Simulation summary

With vdW-DF-cx, we obtain for Tl2Ag2GeTe4 [P2/c] a volume per atom of 29.5 Å³ per atom. Calculations on stannite CdCu$_{2}$SiTe$_{4}$ [I$\bar{4}$2m] with hybrid DFT (HSE06) yield a volume per atom of 28.2 Å³ per atom. With DFT (r2SCAN), we obtain for HoLiO$_{8}$W$_{2}$ [P2/c] a volume per atom of 12.1 Å³ per atom. With DFT (r2SCAN), we obtain for O3-NaO$_{2}$Sc a volume per atom of 11.6 Å³ per atom. Measurements on it find a volume of 11.77 Å³/atom (diffraction). Calculations on rhombohedral BiFeO3 [R3c] with r2SCAN+U yield a volume per atom of 12.5 Å³ per atom. In the lab, it shows a volume of 12.48 Å³/atom (diffraction). With DFT (r2SCAN), we obtain for Fe$_{2}$Mn$_{13}$ [P$\bar{1}$] a volume per atom of 14.1 Å³ per atom. With r2SCAN+rVV10, we obtain for Ba$_{2}$O$_{6}$SbSc [Fm$\bar{3}$m] a volume per atom of 13.8 Å³ per atom. Calculations on Ag$_{2}$HgS$_{2}$SnTe$_{2}$ [C2] with r2SCAN+rVV10 yield a volume per atom of 28.2 Å³ per atom. Calculations on WC-type SeZr with DFT (r2SCAN) yield a volume per atom of 20.1 Å³ per atom. With r2SCAN+rVV10, we obtain for Sb$_{3}$Te$_{6}$Y [P2$_{1}$/m] a volume per atom of 33.3 Å³ per atom. With DFT (r2SCAN), we obtain for Au$_{4}$BaCeGe$_{4}$ [P4mm] a volume per atom of 21.7 Å³ per atom. With r2SCAN+rVV10, we obtain for GeRuSc [P$\bar{6}$2m] a volume per atom of 16.0 Å³ per atom. Calculations on B$_{6}$Ba$_{7}$HfO$_{18}$ [R$\bar{3}$] with DFT (r2SCAN) yield a volume per atom of 15.1 Å³ per atom. Calculations on Al2CS [R-3m] with r2SCAN+rVV10 yield a volume per atom of 15.3 Å³ per atom. With DFT (r2SCAN), we obtain for As$_{2}$N$_{2}$Th$_{3}$ [C2/m] a volume per atom of 22.6 Å³ per atom. Calculations on GeNa$_{2}$Te$_{4}$ [P2$_{1}$/c] with HSEsol yield a volume per atom of 32.5 Å³ per atom.